First-principles data

* YHf2N3 (I4/mmm): LDA (VWN) density of states within about 0.2 eV of the Fermi energy 0.244 states/eV per atom
* Br4Cs3Fr (No. 65): HSE06 lowest zone-center optical phonon frequency (negative if imaginary) 24.52 cm⁻¹
* BiCu2In (No. 59): HSE06 heat of formation 0.0 eV/atom
* Br2Cs3N6Rb (No. 75), lattice parameters set to Cs3RbN6I2 values: r2SCAN (remark: without LO-TO splitting) highest Γ-point phonon frequency 2091 cm⁻¹
* B2CaRh2 (No. 70): r2SCAN density of states within about 0.2 eV of the Fermi energy 0.180 states/eV per atom
* rhombohedral BiFeO3 (No. 161), -1.5% strain applied along the [0001] axis: r2SCAN largest atomic spin magnetic moment 3.877 μB [measured: BiFeO3 (R3c): ordered moment 3.9 μB (for Fe, give or take 0.2, including the spin that spreads onto neighbouring oxygen, at 5 K, by inelastic neutron scattering, on a single crystal)]
* AgLuMg2 (No. 216): HSEsol calculated bandgap 0.0 eV
* AlCa2Si (No. 63): PBEsol B0 52 GPa
* CdMg4S5 (No. 119): MN15-L (remark: doubtful) mh* (harmonic average over directions) 0.934 m_0
* AgF6V (No. 12), +2% axial strain along [010] at fixed cross-section: WC calculated Eg^dir 1.049 eV
* NiSn2 (R-3m), on the lattice of AuSn2: r2SCAN (remark: doubtful) mean magnitude of the group velocity on the Fermi surface 7.707 10⁵ m/s
* hexagonal Ga2S3, -2% (0001) biaxial strain: PBEsol lowest zone-center optical phonon frequency (negative if imaginary) 42.19 cm⁻¹, mean electronic dielectric constant ε∞ 6.514, n∞ (orientational average) 2.552, birefringence Δn (ne − no) 0.035 [measured: unstrained Ga2S3 (β, monoclinic, Cc): size of the birefringence 0.0239 (single crystal); unstrained Ga2S3 (γ, F-43m): electronic permittivity 5.8 (298 K, infrared reflectivity)]